Computed values

| crystal | space group | case | theory | remark | result | expt. |
|---|---|---|---|---|---|---|
| CuPt-ordered In0.5Al0.5P | R3m, #160 | P = 6 GPa | evGW0@r²SCAN | - | computed band gap 2.00 eV | In0.5Al0.5P (zincblende random alloy, F-43m): smallest direct gap = 2.6 eV (film, low-temperature optical absorption) |
| Co3Al2B2 | Cmmm | - | PBEsol | - | bulk modulus 204 GPa | - |
| PtAu3 | P-6m2, #187 | - | PBEsol | - | resistivity at 300 K 4.3 μΩ cm | - |
| In2SbSe | P4/mmm | on the lattice of In2SbTe | HSE06 | - | density of states within about 0.2 eV of the Fermi level 0.331 states/eV per atom; mean Fermi velocity 9.369 10⁵ m/s | - |
| ordered Sc0.25In0.5Al0.25N | R-3m, #166 | +1.2% (0001) biaxial strain | vdW-DF-cx | - | volume 11.6 Å³/atom | - |
| InAl4BP6 | P3m1 | - | PBEsol | - | hole mass (harmonic mean over directions) 0.285 m_e; shear modulus (Hill average) 42.04 GPa; Young's modulus (Hill average) 108.7 GPa; elastic constant C11 139.6 GPa; elastic constant C12 62.27 GPa | - |
| LiTiRhGe | F-43m, #216 | - | r2SCAN | - | electron effective mass 0.79 m_e | - |
| C9Si | R3m, #160 | - | PET-OMat-S (machine-learned potential) | - | shear modulus (Hill average) 326.9 GPa; Young's modulus (Hill average) 744.9 GPa; elastic constant C11 746.6 GPa; elastic constant C12 88.93 GPa; elastic constant C13 135.4 GPa; elastic constant C33 905.7 GPa | - |
| BaLa2O2 | I4/mmm, #139 | - | HSE06 | - | computed band gap 0.00 eV | - |
| SrZn2InGa | I4mm | - | r²SCAN+SOC | - | density of states within about 0.2 eV of the Fermi level 0.321 states/eV per atom | - |
| KHIBr | P6_3mc, #186 | - | LDA | doubtful: it includes the strain energy of another functional's geometry | formation energy -1.11 eV/atom | - |
| KLaS2 | R-3m, #166 | - | PET-OMat-S (machine-learned potential) | - | volume 29.5 Å³/atom | volume = 28.79 Å³/atom (300 K, diffraction) |